Task: estimate the DFT-r2SCAN result for KScPdSn in F-43m.
Answer: cell volume per atom 21.2 A^3/atom

Task: estimate the DFT-r2SCAN result for Ca$_{2}$Mg$_{3}$N$_{4}$ in P6$_{3}$/mmc.
Answer: cell volume per atom 12.7 A^3/atom

Q: What does DFT-r2SCAN give for Pb$_{4}$Cu$_{3}$RuO$_{12}$ in R3?
A: The cell volume per atom is 12.4 A^3/atom.

Task: estimate the r²SCAN+rVV10 result for Hf9Ge5Te7 in P3m1.
Answer: cell volume per atom 24.4 A^3/atom

Q: What does r²SCAN+rVV10 give for Cs$_{2}$SnO$_{2}$F$_{2}$ in I4/mmm?
A: The cell volume per atom is 18.3 A^3/atom.

Q: What does DFT-r2SCAN give for diyttrium triselenide in Pnma (spin polarisation off)?
A: The cell volume per atom is 24.7 A^3/atom.

Measurements on NaAlSe2 (C2/c) find a volume of 24.88 Å³/atom (diffraction).
Q: What does r²SCAN+rVV10 give for NaAlSe$_{2}$ in I$\bar{4}$ (spin polarisation off)?
A: The cell volume per atom is 26.8 A^3/atom.

Task: estimate the DFT-r2SCAN result for HfZrAl$_{2}$ in R3m.
Answer: cell volume per atom 18.8 A^3/atom

Experiment gives ZrI3 (P63/mcm) a volume of 37.78 Å³/atom (diffraction).
Task: estimate the r²SCAN+D4 result for zirconium(III) iodide in Pnnm.
Answer: cell volume per atom 36.0 A^3/atom

Q: What does DFT-PBE give for Pb$_{2}$BeO$_{3}$ in P321?
A: The cell volume per atom is 23.8 A^3/atom.

Task: estimate the DFT-PBEsol result for MgZrN$_{2}$ in I4$_{1}$/amd.
Answer: cell volume per atom 11.3 A^3/atom

Q: What does DFT-r2SCAN give for SrCaAl2 in Amm2?
A: The cell volume per atom is 31.4 A^3/atom.

Task: estimate the r²SCAN+rVV10 result for LuAuO$_{2}$ in P6$_{3}$/mmc.
Answer: cell volume per atom 15.4 A^3/atom

Task: estimate the r²SCAN+rVV10 result for Zr2IBrCl2 in P-1.
Answer: cell volume per atom 25.7 A^3/atom

Q: What does HSEsol give for Cs$_{2}$CuSb in Cmcm?
A: The cell volume per atom is 39.8 A^3/atom.

Q: What does DFT-PBE give for Mg$_{2}$OsH$_{6}$ in Fm$\bar{3}$m?
A: The cell volume per atom is 8.3 A^3/atom.

Experimentally, NaBO2 (R-3c) has a volume of 11.08 Å³/atom (diffraction).
Q: What does DFT-HSE06 give for sodium metaborate in Cmc2$_{1}$?
A: The cell volume per atom is 13.2 A^3/atom.

Task: estimate the DFT-PBE result for Lu$_{2}$RuZn in Fm$\bar{3}$m.
Answer: cell volume per atom 19.7 A^3/atom

Q: What does DFT-PBE give for KBe(BH$_{4}$)H$_{2}$ in P2$_{1}$?
A: The cell volume per atom is 11.6 A^3/atom.

Experiment gives CsBF4 (Pnma) a volume of 18.12 Å³/atom (diffraction).
Q: What does r²SCAN0 give for cesium fluoborate in P4/nbm?
A: The cell volume per atom is 17.6 A^3/atom.

Q: What does DFT-PBE give for Cs$_{2}$Ba$_{3}$I$_{8}$ in R$\bar{3}$m?
A: The cell volume per atom is 68.8 A^3/atom.

In experiments on LaBr3 (P63/m), the volume is 30.98 Å³/atom (diffraction).
Q: What does DFT-r2SCAN give for hexagonal LaBr3 in P63/m?
A: The cell volume per atom is 31.8 A^3/atom.

Task: estimate the DFT-r2SCAN result for LaYCoMnO6 in P-1.
Answer: cell volume per atom 11.4 A^3/atom

In the lab, BaMgGe (P4/nmm) shows a volume of 28.42 Å³/atom (diffraction).
Task: estimate the DFT-r2SCAN result for BaMgGe in P4/nmm.
Answer: cell volume per atom 28.8 A^3/atom

Task: estimate the DFT-PBEsol result for Cs5Cd2Tl10 in C2/m.
Answer: cell volume per atom 38.1 A^3/atom

Q: What does r²SCAN+rVV10 give for gallium monobromide in Cmcm?
A: The cell volume per atom is 26.4 A^3/atom.

Q: What does DFT-PBE give for Hf$_{2}$SiO$_{6}$ in C2/c?
A: The cell volume per atom is 12.1 A^3/atom.

Q: What does r²SCAN+rVV10 give for Li$_{2}$HfCl$_{4}$F$_{2}$ in I4/mmm?
A: The cell volume per atom is 21.8 A^3/atom.

Q: What does r²SCAN+rVV10 give for Rb$_{3}$AuS$_{2}$ in R$\bar{3}$c?
A: The cell volume per atom is 34.7 A^3/atom.

Experimentally, Pb2MoO5 (C2/m) has a volume of 16.98 Å³/atom (diffraction).
Q: What does DFT-PBE give for lanarkite-type lead oxymolybdate (spin polarisation off)?
A: The cell volume per atom is 18.6 A^3/atom.

Q: What does DFT-r2SCAN give for NbMnCo2 in Fm-3m?
A: The cell volume per atom is 13.3 A^3/atom.

Task: estimate the r²SCAN+rVV10 result for AcAsSe in P2$_{1}$/m.
Answer: cell volume per atom 28.2 A^3/atom